r²SCAN+D4 predicts that MgCdZnO3 [#164] (-2% uniaxial strain along [0001]) has a volume of 10.5 Å³ per atom.
RPA@r²SCAN predicts that NaAgO2 [#12] has a formation energy of -0.76 eV per atom.
r2SCAN gives MgHg2Be2ZnS6 [#8] a mean electron effective mass of 0.25 electron masses.
MACE-MPA-0 (machine-learned potential) gives Y2Rh6BC [#225] (remark: without LO-TO splitting) a highest zone-center phonon frequency of 517 cm⁻¹.
r2SCAN predicts that InSnSb [#156] has a bulk modulus of 38 GPa.
PBEsol gives SrCdO2 [#166] a formation energy of -1.94 eV per atom.
PBEsol predicts that Na3ReO4 [#121] has an elastic constant C33 of 40.16 GPa, an elastic constant C44 of 16.09 GPa, a Poisson's ratio (Hill average) of 0.301, a longitudinal speed of sound in a polycrystal of 3.931 km/s, a transverse speed of sound in a polycrystal of 2.095 km/s and an elastic Debye temperature of 287.7 K.
PET-OMat-S+D3(BJ) (machine-learned potential) gives RbTaSBr4 [#5] (remark: without LO-TO splitting) a highest zone-center phonon frequency of 468 cm⁻¹.
r2SCAN gives Sc2SSe2 [#166] a mean electron effective mass of 0.62 electron masses.
PBEsol predicts that KLaPo2 [#194] has a calculated smallest direct gap of 1.749 eV.
rev-vdW-DF2 predicts that Li3Cl2At [#44] (-1.2% biaxial strain in the (001) plane) has a calculated band gap of 3.16 eV.
r2SCAN gives TaNb3Pt4 [#42] a calculated band gap of 0.00 eV.
PET-OMat-S (machine-learned potential) gives BeInAlSe4 [#82] a volume of 24.6 Å³ per atom.
PBEsol predicts that Ba2MgMoO6 [Fm-3m] has a volume of 13.0 Å³ per atom.
WC predicts that NaAuSe2 [#12] has a calculated band gap of 0.00 eV.
PET-OMAD-S (machine-learned potential) predicts that SnPbSi2O8 [#12] has a lowest optical phonon at the zone centre (negative if imaginary) of 92.09 cm⁻¹.
r²SCAN+D3(BJ) predicts that LiRhS2 [P-3m1] has a volume of 15.3 Å³ per atom.
PBEsol gives Ta3PtN [Pmmm] a density of states within about 0.2 eV of the Fermi level of 0.648 states/eV per atom.
PBEsol+SOC predicts that MoF3 [#167] (remark: not the ground state) has a largest spin moment on one atom of 2.573 μB and a largest orbital moment on one atom, in size of 0.079 μB. Measurements on it find an ordered moment of 3 μB (rhombohedral VF3 type, for Mo, approximate, neutron diffraction).
r2SCAN predicts that La2CuGaAl6 [#99] has a formation energy of -0.50 eV per atom.
PBEsol gives La3AgO6 [#10] (remark: doubtful) a mean electron effective mass of 1.79 electron masses.
HSE06+BSE gives MgZnS2 [#156] (+1% uniaxial strain along [1-100]) a refractive index at 589 nm with excitons of 2.399.
HSE06 predicts that Bi2MoO6 [#121] has a volume of 15.6 Å³ per atom. In the lab, Bi2MoO6 (Pca21) shows a volume of 13.62 Å³/atom (diffraction).
LDA predicts that Al5N4As [#119] has a volume of 11.9 Å³ per atom.